{"formula": "CdZn3Te4", "sg": "P-4m2, no. 115", "case": "+0.8% equibiaxial strain in (001)", "xc": "DFT (PBEsol)", "volume [Å³ per atom]": 29.6}
{"formula": "AlGa3P4", "sg": "P3m1, no. 156", "xc": "GFN1-xTB (tight binding)", "volume [Å³ per atom]": 22.2}
{"formula": "YAu4In", "sg": "Cmmm, no. 65", "xc": "BLYP", "volume [Å³ per atom]": 21.4}
{"formula": "ReMoS4", "sg": "Amm2, no. 38", "xc": "r²SCAN+D3(BJ)", "volume [Å³ per atom]": 18.0}
{"formula": "Ti6SnTe2", "sg": "P-62m, no. 189", "xc": "DFT (PBEsol)", "volume [Å³ per atom]": 18.4}
{"formula": "Zr2N2Se", "sg": "P6_3/mmc, no. 194", "case": "at p = 12 GPa", "xc": "DFT (PBEsol)", "volume [Å³ per atom]": 14.0}
{"formula": "SnGe2Pb2", "sg": "Imm2, no. 44", "xc": "DFT (PBEsol)", "volume [Å³ per atom]": 32.2}
{"formula": "TaNb2Si2", "sg": "P4/mbm, no. 127", "xc": "HISS", "volume [Å³ per atom]": 15.5}
{"formula": "arsenic(III) selenide (As2Se3)", "sg": "C2/m, no. 12", "case": "-1.5% uniaxial deformation along [010]", "xc": "PBEsol+D3(BJ)", "volume [Å³ per atom]": 21.6, "experiment": "unstrained As2Se3 (C2/m): volume = 23.13 Å³/atom (diffraction)"}
{"formula": "Au3CoNi2O6", "sg": "C2/m", "xc": "HSE06 hybrid DFT", "remark": "not the ground state; doubtful", "volume [Å³ per atom]": 11.3}
{"formula": "wurtzite beryllium sulphide", "sg": "P6_3mc, no. 186", "case": "+0.75% equibiaxial strain in (11-20)", "xc": "SevenNet-l3i5+D3(BJ) (machine-learned potential)", "volume [Å³ per atom]": 14.2}
{"formula": "LuNbN2", "sg": "P6_3/mmc, no. 194", "xc": "DFT (PBEsol)", "volume [Å³ per atom]": 11.4}
{"formula": "LiAg2SO4F", "sg": "P-42m, no. 111", "xc": "BLYP", "volume [Å³ per atom]": 14.1}
{"formula": "Ba2ZnCd3O6", "sg": "C2", "xc": "DFT (PBEsol)", "volume [Å³ per atom]": 15.1}
{"formula": "KAgZn3O4", "sg": "Cm, no. 8", "case": "+2.4% equibiaxial strain in (010)", "xc": "MACE-MPA-0 (machine-learned potential)", "volume [Å³ per atom]": 14.7}
{"formula": "CrRh4", "sg": "I4/mmm, no. 139", "xc": "MACE-MPA-0 (machine-learned potential)", "volume [Å³ per atom]": 13.8}
{"formula": "scandium dioxide (ScO2)", "sg": "P-1, no. 2", "case": "+1% uniaxial deformation along [001]", "xc": "r²SCAN+D3(BJ)", "volume [Å³ per atom]": 10.9}
{"formula": "PtSi2", "sg": "Fm-3m, no. 225", "xc": "vdW-DF-cx", "volume [Å³ per atom]": 16.4}
{"formula": "BaRh3B2", "sg": "P6/mmm, no. 191", "xc": "r²SCAN+SOC", "volume [Å³ per atom]": 14.1}
{"formula": "BAlAs2", "sg": "Pmm2, no. 25", "case": "+1.5% equibiaxial strain in (001)", "xc": "HSE06 hybrid DFT", "volume [Å³ per atom]": 18.2}
{"formula": "LuTiGe", "sg": "P4/nmm, no. 129", "xc": "HSE06 hybrid DFT", "volume [Å³ per atom]": 20.0}
{"formula": "SrAg2Al3", "sg": "P6/mmm", "xc": "HSE06 hybrid DFT", "volume [Å³ per atom]": 20.4}
{"formula": "Mg3Cd3Se5Te", "sg": "P3m1, no. 156", "case": "-1.6% uniaxial deformation along [0001]", "xc": "r2SCAN meta-GGA", "volume [Å³ per atom]": 28.4}
{"formula": "BeCd3Te3S", "sg": "Cm, no. 8", "xc": "r2SCAN meta-GGA", "volume [Å³ per atom]": 28.9}
{"formula": "Cu2CdTiS2Se2", "sg": "Fmm2, no. 42", "xc": "HSE06 hybrid DFT", "volume [Å³ per atom]": 22.0}
{"formula": "α-cristobalite germanium oxide", "sg": "P4_12_12, no. 92", "xc": "PET-OMAD-S (machine-learned potential)", "volume [Å³ per atom]": 14.8, "experiment": "GeO2 (P42/mnm): volume = 9.26 Å³/atom (diffraction)"}
{"formula": "diindium pentatelluride(I)", "xc": "HSE06+D3(BJ)", "volume [Å³ per atom]": 32.3, "experiment": "In2Te5 (C2/c): volume = 35.19 Å³/atom (diffraction)"}
{"formula": "Li3LuBr6", "sg": "R3, no. 146", "xc": "DFT (PBEsol)", "volume [Å³ per atom]": 24.6}
{"formula": "Pd3Ga2", "sg": "I4/mmm, no. 139", "xc": "PET-OMat-S (machine-learned potential)", "volume [Å³ per atom]": 15.1}
{"formula": "NbVW2", "sg": "Fm-3m, no. 225", "xc": "MACE-MPA-0 (machine-learned potential)", "volume [Å³ per atom]": 15.9}
{"formula": "KCaBiI6", "sg": "P312, no. 149", "case": "-0.8% equibiaxial strain in (0001)", "xc": "r2SCAN meta-GGA", "volume [Å³ per atom]": 46.6}
{"formula": "Zr3Cu2AuAl3", "sg": "P-62m, no. 189", "xc": "DFT (PBEsol)", "volume [Å³ per atom]": 16.9}